AlBN2(11-20) [P3m1, No. 156], 10.0 Å thick; GGA-PBEsol; VBM depth below vacuum: 5.08 eV
Li3As [Pm-3m], (111) surface, 4.5 Å film; LDA; E_vac − E_CBM: 4.23 eV
wurtzite InP(10-10) [P63mc, No. 186], 10.9 Å thick; GGA-PBE; E_vac − E_CBM: 4.19 eV; vs measured: InP (cubic, F-43m): electron affinity 4.38 eV
beta-Ga2O3(100), 6.0 Å thick; GGA-PBEsol; γ_surf: 0.56 J m⁻²
Hf3NbC4 [R-3m], (11-20) surface, 6.5 Å film; GGA-PBE; γ_surf: 3.35 J m⁻²
chalcopyrite CdGeAs2(110), 6.3 Å thick; r²SCAN; γ_surf: 0.59 J m⁻²
alumotantite (AlTaO4), (010) slab, 16.9 Å thick; r²SCAN; E_vac − E_CBM: 3.55 eV
elpasolite (K2NaAlF6); SevenNet-l3i5 (machine-learned potential); atomic volume: 14.0 Å^3/atom; vs measured: volume 13.36 Å³/atom (diffraction)
zincblende HgTe(110), 11.5 Å thick; HSE; calculated energy band gap: 0.96 eV; vs measured: bulk HgTe (F-43m): band gap 0 eV (a semimetal, at an unstated temperature)
SnSeS [P2/m]; r²SCAN+D3(BJ); ρ: 5.147 g/cm3; mean distance to the closest neighbouring atom: 2.622 Å; mean separation ⟨d⟩ between sulfur and its 3 closest neighbors: 2.592 Å; mean separation ⟨d⟩ between selenium and its 3 closest neighbors: 2.689 Å
Al6N3AsP2 [P31m, No. 157]; PET-OMAD-S (machine-learned potential); G_VRH: 46.01 GPa; E_VRH: 121.4 GPa; maximum zone-centre vibrational frequency of the computational cell: 659.8 cm-1; E_mix (ref. Al2NP and Al2NAs, both P3m1): -0.431 meV/atom; Poisson's ratio νH in the Hill approximation: 0.319; empirically estimated Vickers hardness: 6.948 GPa
WMoP2As2 [Cm]; rSCAN (remark: doubtful: it includes the strain energy of another functional's geometry); formation energy per atom: -0.31 eV per atom
La3NbO7 [Cmcm]; rSCAN; calculated energy band gap: 3.31 eV; vs measured: La3NbO7 (phase not stated): band gap 3.9 eV (powder)
PbSbS2Br [C2/m, No. 12]; MACE-MPA-0+D3(BJ) (machine-learned potential); atomic volume: 28.3 Å^3/atom
gray tin (Sn), (110) slab, H-capped slab of thickness 11.7 Å; GGA-PBE; VBM depth below vacuum: 4.53 eV
Ca2NBr(11-20) [R-3m, No. 166], 3.7 Å thick; PBE+D4 (remark: doubtful: it includes the strain energy of another functional's geometry); γ_surf: 0.64 J m⁻²
beta-Ge3N4, neutral Ge interstitial (Ge_i), 42 atoms per supercell; GGA-PBE (remark: doubtful: the moment doesn't fit the electron count, so bands are partly filled on this k-mesh); calculated width of the largest electronic gap close to EF: 2.180 eV; calculated energy of the lowest unoccupied state relative to the highest occupied state: 0.000 eV
FeB-type HfSi [Pnma], (100) surface, 13.8 Å film; GGA-PBE; mean distance to the closest neighbouring atom: 2.573 Å; slab thickness d between the centres of the outermost atoms: 12.17 Å; minimum distance between any two atoms: 2.443 Å
hafnium cobalt silicide HfCoSi [F-43m, No. 216]; GGA-PBE; a: 5.786 Å; ρ: 9.106 g/cm3; mean distance to the closest neighbouring atom: 2.505 Å; minimum distance between any two atoms: 2.505 Å
Al2SiO5(001) [Cmcm, No. 63], 4.5 Å thick; GGA-PBEsol; γ_surf: 1.91 J m⁻²
indium aluminum arsenide InAl3As4 [P-43m, No. 215], Pb-on-Al substitution (Pb_Al), 1 of 12 replaced; GGA-PBE; a: 5.895 Å; average distance from the dopant site to its 4 nearest neighbors: 2.807 Å; relative variation of the volume per atom: 2.863 %
magnesium cadmium oxide Mg2CdO3 [C2/m, No. 12], (100) slab, 6.6 Å thick; GGA-PBEsol; mean distance to the closest neighbouring atom: 2.121 Å; slab thickness d between the centres of the outermost atoms: 4.556 Å; minimum distance between any two atoms: 2.030 Å
Mg-Pb compound MgPb [C2/m, No. 12], (100) slab, 16.4 Å thick; LDA; work function: 3.91 eV
Sb2S3, sheet; PBE+D3; calculated energy band gap: 1.26 eV
In-Sn compound InSn [Cmme, No. 67], (010) slab, 6.9 Å thick; GGA-PBE; mean distance to the closest neighbouring atom: 3.256 Å; slab thickness d between the centres of the outermost atoms: 4.775 Å; minimum distance between any two atoms: 3.198 Å
Zn2SnGeN4 [Pc, No. 7], neutral N-site vacancy (V_N) (site 1 of 4), 32 atoms per supercell; GGA-PBE; mean outward relaxation of the nearest neighbours around the defect: 0.035 Å; largest atomic shift in the host crystal: 0.244 Å
Al5PAs4 [R3m, No. 160], Ge-on-P substitution (Ge_P), 1 of 4 replaced; RPBE (remark: doubtful: it includes the strain energy of another functional's geometry); energy of substitution: 2.14 eV
Ni-Sn-Bi compound Ni3Sn2Bi2 [C2/m, No. 12]; GGA-PBEsol; a: 12.40 Å; lattice parameter b: 4.085 Å; length of lattice vector c: 5.452 Å; ρ: 10.42 g/cm3; mean distance to the closest neighbouring atom: 2.626 Å; conventional unit-cell parameter β: 106.5 degrees
BiSbN2F2 [C2/c, No. 15], neutral Bi antisite on the Sb site (Bi_Sb), pure-element reservoirs, 24-atom supercell; r²SCAN (remark: doubtful: it includes the strain energy of another functional's geometry); defect formation enthalpy ΔHf: 2.02 eV
InGa4P3As2(010) [Cm, No. 8], 5.9 Å thick; LDA (remark: doubtful: it includes the strain energy of another functional's geometry); γ_surf: 0.89 J m⁻²
Se [P3121], neutral Se vacancy, under -1% of biaxial strain in the (0001) plane, 27-atom cell, from the pure elements; GGA-PBEsol (remark: doubtful); defect formation enthalpy ΔHf: 1.22 eV
TiHfCN [R3m, No. 160], neutral N-site vacancy (V_N), pure-element reservoirs, 28-atom supercell; GGA-PBEsol; defect formation enthalpy ΔHf: 3.01 eV